Calculated properties

## BaSr2NiSi2O8 [P-3m1]
PBEsol+U+SOC results
magnetic moment: 0.14 Bohr magnetons per atom

## TiPt2Ni [P4/mmm], on the lattice of ZrPt2Ni
DFT-LDA results
magnetic moment: 0.00 Bohr magnetons per atom

## ordered Sr0.5Ca0.5TiF5 [C2]
HLE17 results
magnetic moment: 0.14 Bohr magnetons per atom

## ordered Mg1.5Zn0.5CuO3 [Pm]
DFT-LDA results
magnetic moment: 0.00 Bohr magnetons per atom

## Cr2Ni3Pt3 [Fmmm]
HSE06 hybrid DFT results
remark: doubtful: the cell isn't fully relaxed
magnetic moment: 1.28 Bohr magnetons per atom

## A15 Fe [Pm-3n]
optB86b-vdW results
magnetic moment: 2.29 Bohr magnetons per atom
observed: Fe (bcc, Im-3m): saturation moment per atom = 2.2 μB

## Fe2CoGe [P4/mmm], -1% biaxial strain in the (100) plane
r2SCAN meta-GGA results
magnetic moment: 1.82 Bohr magnetons per atom
observed: unstrained Fe2CoGe (F-43m): saturation moment per atom = 1.25 μB (polycrystal, 5 K, SQUID magnetometry at 5 T)

## CrMn2Ni [P4/mmm], uniaxial [100] strain of -0.75%
DFT (PBEsol) results
remark: doubtful
magnetic moment: 1.05 Bohr magnetons per atom